Simulation summary

beta-Ge3N4, at 15 GPa by r2SCAN => lattice constant a 7.857 Å, lattice constant c 3.021 Å, density 5.632 g/cm³, mean distance to the nearest neighbour 1.796 Å, shortest distance from N to its first shell of neighbours 1.795 Å, longest distance from N to its first shell of neighbours 1.809 Å; vs measured: Ge3N4 (hexagonal) at ambient pressure: density 5.25 g/cm³ (powder, 298 K); Ge3N4 (β, P63/m) at ambient pressure: a = 8.032, c = 3.078 Å
Mg2ScAg (P4/mmm) by LDA (remark: doubtful: it includes the strain energy of another functional's geometry) => energy of mixing from MgSc and MgAg in the Pm-3m structure 13.37 meV/atom
Ag4Rh (I4/m) by BLYP => volume 18.3 Å³ per atom
B2 CuPd by PBEsol => formation energy -0.11 eV per atom; vs measured: formation enthalpy -25.3 kJ/mol
Ni5Ta (Cmmm), -2.25% biaxial strain in the (001) plane, other dimensions held by r2SCAN (remark: without LO-TO splitting) => highest zone-center phonon 304 cm⁻¹
AuCuGa4 (P4/mmm) by PET-OMat-S (machine-learned potential) => shear modulus (Hill average) 22.99 GPa, Young's modulus (Hill average) 62.57 GPa, elastic constant C11 105.2 GPa, elastic constant C12 51.83 GPa, elastic constant C13 65.40 GPa, elastic constant C33 100.6 GPa
AgS2 (Cc) by PBEsol+D3(BJ) (remark: doubtful: it includes the strain energy of another functional's geometry) => formation energy -0.06 eV per atom
As2Sn2Te5 (P-3m1) by r²SCAN+rVV10 => volume 29.7 Å³ per atom
Ga2GeS (I-42d) by PBEsol (remark: doubtful) => mean electronic relative permittivity 13.55, lattice thermal conductivity along the c axis at 300 K 9.453 W/(m K), long-wavelength refractive index (mean over directions) 3.681
S5Se3Sn3Ta (Pm) by BEEF-vdW (remark: doubtful: it relaxed to a cell whose proportions differ from the given one's by over 8%) => volume 26.7 Å³ per atom
Be3N2 (P63/mmc) by LDA => volume 6.6 Å³ per atom; vs measured: Be3N2 (Ia-3): volume 6.75 Å³/atom (diffraction)
GaOPZn (Pca21) by LDA (remark: doubtful: it includes the strain energy of another functional's geometry) => formation energy -0.97 eV per atom
Ag2SrTe2 (Fmmm) by PBEsol => volume 26.4 Å³ per atom
CsNO3 (Pmmn), +2% biaxial strain in the (100) plane by r²SCAN+D3(BJ) => calculated band gap 3.71 eV
Ag2BaHfSe4 (I222) by PBEsol (remark: doubtful) => electron effective mass 0.60 electron masses
Pt (Fm-3m) by MS-B86bl => calculated band gap 0.00 eV; vs measured: band gap 0 eV (a metal, no gap)
Mo2SSe2Te3W (Cm), -3% biaxial strain in the (001) plane by BEEF-vdW => volume 23.8 Å³ per atom
CdCu2S3SeSi (Cm) by PBEsol (remark: without LO-TO splitting) => highest zone-center phonon 488 cm⁻¹
ordered In0.4Al0.6P (I-4m2) by PBEsol => calculated band gap 1.26 eV
LiNaO4Se (I-4) by SevenNet-l3i5 (machine-learned potential) => volume 15.7 Å³ per atom
AgCaSe4SrY (P2/m), +1.6% biaxial strain in the (001) plane by rSCAN => calculated smallest direct gap 1.759 eV
Fe2CrCSn (P4/mmm) by PET-OMat-S (machine-learned potential) => bulk modulus 129 GPa
ZrSn2O6 (P-31m) by LDA+U => lowest optical phonon at the zone centre (negative if imaginary) 85.23 cm⁻¹
Mo3Ir (Pm-3n), +1% uniaxial strain along [111] by HSE06 => lowest optical phonon at the zone centre (negative if imaginary) 74.38 cm⁻¹
Ca5O6V (C2/m), +1% uniaxial strain along [010] by PBEsol (remark: not the ground state) => magnetic moment 0.25 μB per atom
D022 Pd3Ta (I4/mmm), +2.4% uniaxial strain along [100] by HSE06 => calculated band gap 0.00 eV
CuMg3Zn2 (Cmmm) by PBEsol => calculated band gap 0.00 eV
Co4FeMn3 (Im-3m) by HSE06 => magnetic moment 2.66 μB per atom
CdO2Sr (R-3m) by PBEsol => shear modulus (Hill average) 41.09 GPa, Young's modulus (Hill average) 110.1 GPa, elastic constant C11 180.4 GPa, elastic constant C12 95.94 GPa, elastic constant C13 77.90 GPa
NSc (P-6m2) by LDA => lowest optical phonon at the zone centre (negative if imaginary) -181.6 cm⁻¹
AuBa (P63/mmc) by SG4 (remark: without LO-TO splitting) => highest zone-center phonon 148 cm⁻¹
ClH2I3Lu2 (P3m1) by r²SCAN+D3(BJ) => hole mass (harmonic mean over directions) 1.081 m_e